DFT results

## As3 In4 Sb1 in P3m1
PBEsol results
remark: without LO-TO splitting
highest-frequency Γ mode without LO–TO splitting: 212 cm^-1

## BaGeO3 in R-3, +0.5% biaxial strain in the (11-20) plane
PBEsol results
remark: without LO-TO splitting
highest-frequency Γ mode without LO–TO splitting: 665 cm^-1

## Br2 Cl4 Cs2 Hf1 in C2/m
HSE06 results
remark: without LO-TO splitting
highest-frequency Γ mode without LO–TO splitting: 307 cm^-1

## N1 Ti6 in P-31m, ε_biax = +1.5% in the (0001) plane, all other strains zero
GFN1-xTB (tight binding) results
remark: without LO-TO splitting
highest-frequency Γ mode without LO–TO splitting: 316 cm^-1

## Ca1 Ir1 La1 Sr2 in P4/mmm
PBEsol results
remark: without LO-TO splitting
highest-frequency Γ mode without LO–TO splitting: 150 cm^-1

## β-SeO2 in Pmc21, +0.8% biaxial strain in the (001) plane
r²SCAN+D3(BJ) results
remark: without LO-TO splitting
highest-frequency Γ mode without LO–TO splitting: 934 cm^-1

## B1 Ga2 In1 P1 Sb3 in Cm
r2SCAN results
remark: without LO-TO splitting
highest-frequency Γ mode without LO–TO splitting: 563 cm^-1

## matlockite-type BaFI in P4/nmm
r2SCAN results
remark: without LO-TO splitting
highest-frequency Γ mode without LO–TO splitting: 248 cm^-1

## Rh1 Sn1 Zn1 in F-43m
PBEsol results
remark: without LO-TO splitting
highest-frequency Γ mode without LO–TO splitting: 194 cm^-1

## Cd2 Na2 Sn1 Te4 in C2/m
HSE06 results
remark: without LO-TO splitting
highest-frequency Γ mode without LO–TO splitting: 165 cm^-1

## Br1 Cl3 Cs2 Sn1 in I4mm
r2SCAN results
remark: without LO-TO splitting
highest-frequency Γ mode without LO–TO splitting: 169 cm^-1

## In1 N2 V4 Zn1 in P-6m2
SevenNet-0 (machine-learned potential) results
remark: without LO-TO splitting
highest-frequency Γ mode without LO–TO splitting: 453 cm^-1

## Co2 Ge2 Ni1 in R3m, pressure: 12 GPa
r2SCAN results
remark: without LO-TO splitting
highest-frequency Γ mode without LO–TO splitting: 302 cm^-1

## Zr5Zn in P-62m, +2.25% shear strain between [1-100] and [11-20]
MACE-MPA-0 (machine-learned potential) results
remark: without LO-TO splitting
highest-frequency Γ mode without LO–TO splitting: 153 cm^-1

## LiScNiSi in F-43m, +2.4% biaxial strain in the (001) plane
PBEsol results
remark: without LO-TO splitting
highest-frequency Γ mode without LO–TO splitting: 451 cm^-1

## Ba2 La4 O7 S1 in R3m, (0001)-plane biaxial strain: +3%
PBEsol results
remark: without LO-TO splitting
highest-frequency Γ mode without LO–TO splitting: 436 cm^-1

## Pb3Zn2Te5 in R3m
r²SCAN+rVV10 results
remark: without LO-TO splitting
highest-frequency Γ mode without LO–TO splitting: 193 cm^-1

## MgHgPb2P4 in I-4
PBEsol results
remark: without LO-TO splitting
highest-frequency Γ mode without LO–TO splitting: 353 cm^-1

## Cd3ZnTe4 in P-4m2
PET-OMAD-S (machine-learned potential) results
remark: without LO-TO splitting
highest-frequency Γ mode without LO–TO splitting: 178 cm^-1

## Al1 As1 Ga1 P1 in R3m
PBEsol results
remark: without LO-TO splitting
highest-frequency Γ mode without LO–TO splitting: 422 cm^-1

## Al3 As5 In2 in R3m
r2SCAN results
remark: without LO-TO splitting
highest-frequency Γ mode without LO–TO splitting: 380 cm^-1

## Bi1 I6 In2 Rb1 in R3
PET-MAD-S 1.6 (machine-learned potential) results
remark: without LO-TO splitting
highest-frequency Γ mode without LO–TO splitting: 104 cm^-1

## Lu2ZrRh in P4/mmm
r2SCAN results
remark: without LO-TO splitting
highest-frequency Γ mode without LO–TO splitting: 133 cm^-1

## Cl6 Cs1 Mo1 Na1 in P312, ε_biax = +2.4% in the (0001) plane, all other strains zero
r2SCAN results
remark: without LO-TO splitting
highest-frequency Γ mode without LO–TO splitting: 321 cm^-1

## Ge1 Li1 Ni1 Sc1 in F-43m
rVV10 results
remark: without LO-TO splitting
highest-frequency Γ mode without LO–TO splitting: 408 cm^-1

## NiSn in P63/mmc, +0.75% uniaxial strain along [0001]
r2SCAN results
remark: without LO-TO splitting
highest-frequency Γ mode without LO–TO splitting: 251 cm^-1

## Br1 Ga2 I1 Te2 in Cm, cell parameters taken from Al2Te2BrI
optPBE-vdW results
remark: without LO-TO splitting
highest-frequency Γ mode without LO–TO splitting: 267 cm^-1

## beta-gallium mononitride, pressure: 4 GPa
PBEsol results
remark: without LO-TO splitting
highest-frequency Γ mode without LO–TO splitting: 550 cm^-1
experiment: GaN (F-43m) at ambient pressure: highest zone-centre phonon 552 cm⁻¹

## Ag1 Cl5 Li4 in R-3m
PBEsol results
remark: without LO-TO splitting
highest-frequency Γ mode without LO–TO splitting: 394 cm^-1

## Al1 Ta1 in Cmmm
PET-OMAD-S (machine-learned potential) results
remark: doubtful; without LO-TO splitting
highest-frequency Γ mode without LO–TO splitting: 310 cm^-1

## Br3 Cd1 Cl3 Rb1 Sb1 in P1
r2SCAN results
remark: without LO-TO splitting
highest-frequency Γ mode without LO–TO splitting: 228 cm^-1

## MAX-phase Ta2GaC, (0001)-plane biaxial strain: -1.2%
HSE06 results
remark: without LO-TO splitting
highest-frequency Γ mode without LO–TO splitting: 705 cm^-1